Computed values

Formula	Symmetry	System	Theory	Remark	Result	lab value
Cu6InAuS4	R-3	-1.5% biaxial strain in the (10-10) plane	DFT (PBEsol)	doubtful: the cells may differ in a second way, such as a distortion that only some of them made, so their differences needn't come from the stated change	atomic volume 15.8 A^3/atom	-
BiSbTe2	P3m1, trigonal	biaxially strained by -3.6% in the (0001) plane, cell otherwise fixed	PBE+D3	-	E_strained − E_unstrained 30.07 meV per atom; avg. in-plane stress (+ = tension) -4.298 GPa	-
ScAlSb2	P3m1, trigonal	under 4 GPa	DFT (PBE)	-	a-axis length 4.338 Å; lattice constant c 7.506 Å; ρ_calc 4.283 g cm⁻³; mean NN distance 2.668 Å; average distance from the Sb site to its 4 nearest neighbors 2.714 Å	-
Be4AgZn	F-43m, cubic	-	PW91	-	atomic volume 10.5 A^3/atom	-
Ag3Cu3Sn2	Pmm2, orthorhombic	-	r2SCAN meta-GGA	-	electronic DOS in a window of about ±0.2 eV centered on the Fermi energy 0.260 states/eV per atom	-
BaGa2As2	P21/c, monoclinic	-	DFT (PBEsol)	-	a-axis length 7.446 Å; length of lattice vector b 9.862 Å; lattice constant c 7.623 Å; ρ_calc 5.610 g cm⁻³; mean NN distance 2.655 Å; lattice parameter β (conventional cell) 115.5 deg	a = 7.495 Å (single crystal, single-crystal X-ray diffraction, on the paper's own axes); BaGa2As2 (phase not stated): density = 5.53 g/cm³ (200 K, calculated from X-ray cell)
α-GeTe	R3m	+0.5% uniaxial strain along [11-20]	PBE0@PBE	-	calculated E_g^dir 1.243 eV	-
Li2TeO3	C2/c, monoclinic	biaxially strained by -3.6% in the (001) plane, cell otherwise fixed	PBE+D3(BJ)	-	conduction-band effective mass 1.15 m0	-
ordered Ta0.5Nb0.5O2	Cmmm, orthorhombic	under 9 GPa	DFT (PBEsol)	-	electronic DOS in a window of about ±0.2 eV centered on the Fermi energy 0.454 states/eV per atom	-
TiCoAl2	I4/mmm, tetragonal	-	DFT (PBEsol)	-	electronic DOS in a window of about ±0.2 eV centered on the Fermi energy 0.821 states/eV per atom; average Fermi velocity 1.953 10⁵ m/s; spin polarization ratio near the Fermi energy 65.42 %; maximum spin magnetic moment on a single atom 0.670 Bohr magnetons	-
Pb2HfTiO6	P4/mmm	at 9 GPa	r2SCAN meta-GGA	-	relative change in volume ΔV/V_0 -4.370 %	-
Mn5Fe5B4Si2	Cm	-3% biaxial strain in the (001) plane	DFT (PBEsol)	-	a-axis length 7.529 Å; length of lattice vector b 9.818 Å; lattice constant c 5.474 Å; ρ_calc 7.400 g cm⁻³; mean NN distance 2.071 Å; distance from iron to the closest atom in its first coordination shell 2.068 Å	-
HfZrSe4	C2/m	+1% biaxial strain in the (100) plane	HSE06@PBE	doubtful: the step to a band edge, which was taken from another method's bands, may not hold here	calculated energy gap 0.95 eV	-
anatase HfO2	I41/amd, tetragonal	-	PBE0@PBE	-	calculated energy gap 6.92 eV	HfO2 (phase not stated): band gap = 5.5 eV (bulk)
BaZrIr6Si4	P6/mmm	-	MACE-MPA-0 (machine-learned potential)	-	minimum optical phonon frequency ω_min at the Γ point (imaginary modes negative) -78.45 cm⁻¹	-
BaHfZn2	P4/mmm, tetragonal	uniaxial strain ∥ [110]: -1%	SevenNet-l3i5 (machine-learned potential)	doubtful: it relaxed to a cell whose proportions differ from the given one's by over 8%	minimum optical phonon frequency ω_min at the Γ point (imaginary modes negative) 62.15 cm⁻¹	-